anatase-type SnO2 in #141; optB88-vdW; cell volume per atom 14.4 A^3/atom; vs experimental value: SnO2 (P42/mnm): volume 11.91 Å³/atom (diffraction)
Ga5AlP5As in #8; GFN1-xTB (tight binding); cell volume per atom 23.6 A^3/atom
Te3MoO12 in #229; DFT (PBEsol) (remark: doubtful); cell volume per atom 13.5 A^3/atom
ZrTa4W3C8 in #160, -2.4% biaxial strain in the (0001) plane; TPSS; cell volume per atom 10.8 A^3/atom
ordered SnS1.5Se0.5 in #44, -0.75% biaxial strain in the (001) plane; DFT (r2SCAN); cell volume per atom 24.3 A^3/atom
Ir2Si in #194, at 10 GPa; DFT-LDA; cell volume per atom 13.0 A^3/atom
ordered AlP0.875As0.125 in #25; MACE-MPA-0 (machine-learned potential); cell volume per atom 21.0 A^3/atom
Fe3N4 in #227; DFT (PBEsol); cell volume per atom 8.6 A^3/atom
ZnHfO3 in #161, +1% biaxial strain in the (11-20) plane; SevenNet-l3i5 (machine-learned potential); cell volume per atom 12.0 A^3/atom
zinc-blende AlAs in F-43m; RPBE; cell volume per atom 24.4 A^3/atom; vs experimental value: volume 22.67 Å³/atom (diffraction)
ZrNbN2 in #187; optB88-vdW; cell volume per atom 11.5 A^3/atom
Ni6BSi2 in P-62m, -1.6% uniaxial strain along [0001]; PET-MAD-S 1.6 (machine-learned potential); cell volume per atom 10.0 A^3/atom; vs experimental value: unstrained Ni6BSi2 (P-62m): volume 10.38 Å³/atom (diffraction)
ZrPtS4 in #10, +3% uniaxial strain along [001]; MACE-MPA-0+D3(BJ) (machine-learned potential); cell volume per atom 20.5 A^3/atom
body-centered cubic Ta; DFT (PBE); cell volume per atom 18.3 A^3/atom; vs experimental value: volume 18.06 Å³/atom (diffraction)
HfMn6Sn4Ge2 in #191; DFT (PBE); cell volume per atom 16.1 A^3/atom
SrCdSn2 in #38; PET-MAD-S 1.6 (machine-learned potential); cell volume per atom 30.8 A^3/atom
zinc-blende GaSb; DFT (PBE); cell volume per atom 30.0 A^3/atom
CoPt in #221; DFT (PBEsol); cell volume per atom 13.1 A^3/atom; vs experimental value: CoPt (P4/mmm): volume 13.34 Å³/atom (diffraction)
Cu2MnSnTe4 in #121; DFT (PBEsol); cell volume per atom 28.1 A^3/atom
Sr2ZrSnO6 in P4/mcc; rigid-ion Morse (force field); cell volume per atom 13.8 A^3/atom
TiSi3O8 in C2/m; revTPSS; cell volume per atom 8.6 A^3/atom
AlMoN2 in #164, at 1.5 GPa; PET-MAD-S 1.6 (machine-learned potential); cell volume per atom 9.1 A^3/atom
Pb2HfTiO6 in P4mm; DFT (PBE); cell volume per atom 13.8 A^3/atom
ordered Zr0.25Ti0.75O2 in #8, +2.4% biaxial strain in the (100) plane; DFT (PBE); cell volume per atom 13.2 A^3/atom
Ge2BiSbS5 in #160; rev-vdW-DF2; cell volume per atom 23.4 A^3/atom
CaZrO2F2 in R3m; revPBE; cell volume per atom 13.1 A^3/atom
B2 AuZn; PW91; cell volume per atom 16.2 A^3/atom; vs experimental value: volume 15.58 Å³/atom (diffraction)
kyawthuite (BiSbO4) in #15, +2% biaxial strain in the (001) plane; DFT (PBEsol); cell volume per atom 13.3 A^3/atom; vs experimental value: unstrained BiSbO4 (C2/c): volume 12.86 Å³/atom (293 K, diffraction)
SnSiO4 in Cmmm, at 4 GPa; DFT (PBEsol); cell volume per atom 9.8 A^3/atom
SrAl2ZrO6 in #155; MACE-MPA-0 (machine-learned potential); cell volume per atom 10.5 A^3/atom
HfZrNi2Sn2 in R3m, +3% biaxial strain in the (11-20) plane; DFT (PBE); cell volume per atom 20.0 A^3/atom
Ni4MgGe in P-6m2, at 5 GPa; DFT (PBEsol); cell volume per atom 11.4 A^3/atom